DFT (PBE) predicts that the (11-20) surface of NaCuAs [P63/mmc] (6.1 Å film) has an E_surf of 0.8 J/m2. PW91 gives the (100) face of TaWSi4 [C2/m, monoclinic] (16.0 Å slab) (remark: doubtful: it includes the strain energy of another functional's geometry) an E_surf of 2.2 J/m2. WC gives a neutral O vacancy (site 4 of 8) in HfTi2VO8 [Pm] (24-atom cell) a cell spin magnetic moment of 4 Bohr magnetons and a largest atomic spin magnetic moment of 1.620 Bohr magnetons. DFT (PBEsol) gives Cu3VSeS3 [R3m] a density of 4.475 g/cc, a mean nearest-neighbor separation of 2.240 Å, a unit cell dimension a of 7.669 Å, a cell length c of 9.107 Å, a mean separation ⟨d⟩ between selenium and its 4 closest neighbors of 2.387 Å and a mean separation ⟨d⟩ between sulfur and its 4 closest neighbors of 2.249 Å. When bulk AgP2BiSe6 (R-3) is measured, the smallest direct gap is 1.67 eV (20 K, micro-thermoreflectance). HSE06@PBE gives a two-dimensional structure of AgP2BiSe6 [R-3, rhombohedral] (1L) a theoretical lowest direct bandgap of 2.561 eV. In the lab, MnCr2S4 (Fd-3m) shows an ordered moment of 4.7 μB (for Mn, at 4.2 K, by neutron diffraction). DFT-LDA predicts that MnCr2S4 [I41/amd] (remark: doubtful: the moment doesn't fit the electron count, so bands are partly filled on this k-mesh) has a largest atomic spin magnetic moment of 3.361 Bohr magnetons. PET-OMat-S (machine-learned potential) predicts that a Bi_Ge center (site 8 of 13) in ordered Sn0.0625Ge0.8125Si0.125 [P3m1, trigonal] (1 in every 39 substituted) has a ΔE_sub of 1.1 eV. DFT (PBE) predicts that a Sb_Nb center in NbO [Pm-3m, cubic] (1 in every 12 substituted) (remark: doubtful: it includes the strain energy of another functional's geometry) has a ΔE_sub of 4.2 eV. DFT (PBEsol) predicts that InGaAl2O6 [Cm, monoclinic] has an electron effective mass m* of 0.29 m₀. In experiments on bulk AlN (wurtzite, P63mc), the band gap is 6.2 eV (298 K). DFT (PBE) predicts that the (10-10) face of wurtzite AlN (10.9 Å slab) has a theoretical VBM–CBM gap of 2.6 eV. DFT (PBE) predicts that the (110) face of ZrTi3VN5 [I4mm, tetragonal] (4.3 Å slab) has a mean nearest-neighbor separation of 2.065 Å, a slab thickness d between the centres of the outermost atoms of 2.304 Å and a minimum nearest-neighbour distance of 2.029 Å. DFT-LDA predicts that Cu3Al [Pmmn] has an electronic DOS in a window of about ±0.2 eV centered on the Fermi energy of 0.335 states/eV per atom. DFT (PBEsol) gives the (001) face of rock salt MnO (10.8 Å slab) (remark: not the ground state) a vacuum work function of 3.1 eV. RPBE gives the (001) surface of CeTe [Fm-3m] (6.2 Å film) a theoretical VBM–CBM gap of 0.0 eV. r2SCAN+SOC predicts that ordered NbAs0.5P0.5 [Imm2, orthorhombic] has an electronic DOS in a window of about ±0.4 eV centered on the Fermi energy of 0.246 states/eV per atom. HSE06@PBE predicts that an O_F center in KAuF4 [I4/mcm, tetragonal] (1 in every 16 substituted) (remark: doubtful) has a theoretical largest gap near EF of 2.888 eV. Experimentally, In (I4/mmm) has a work function of 4.2 eV (clean surface in vacuum). DFT (PBE) predicts that the (001) face of bcc In (9.5 Å slab) has a vacuum work function of 3.8 eV. DFT (PBEsol) gives ordered Ge0.75Si0.25 [Pmm2, orthorhombic] (-3% biaxial epitaxial strain on (100), i.e. {110} referred to the cubic parent cell) a unit cell dimension a of 3.858 Å, a unit-cell parameter b of 4.035 Å and a cell length c of 5.441 Å. DFT (PBEsol) gives Ti4NiPt3Si4 [P-43m, cubic] (remark: doubtful) a hole effective mass (harmonic mean over directions) of 0.824 m₀. DFT (PBEsol) gives NaAgCo2O4 [C2/m, monoclinic] a compression modulus of 159 GPa. r2SCAN meta-GGA predicts that Ti2NbTa2C5 [R3m] has an electronic DOS in a window of about ±0.4 eV centered on the Fermi energy of 0.279 states/eV per atom. DFT (PBEsol) predicts that ordered PtGe0.5Si0.5 [P21/c, monoclinic] has a minimum nearest-neighbour distance of 2.409 Å. SevenNet-0 (machine-learned potential) predicts that the (100) face of NaAs [P212121, orthorhombic] (14.8 Å slab) has an E_surf of 0.3 J/m2. DFT (PBE) gives the (100) face of LiCoAs [P4/nmm, tetragonal] (9.4 Å slab) a mean nearest-neighbor separation of 2.407 Å, a slab thickness d between the centres of the outermost atoms of 7.896 Å and a minimum nearest-neighbour distance of 2.240 Å.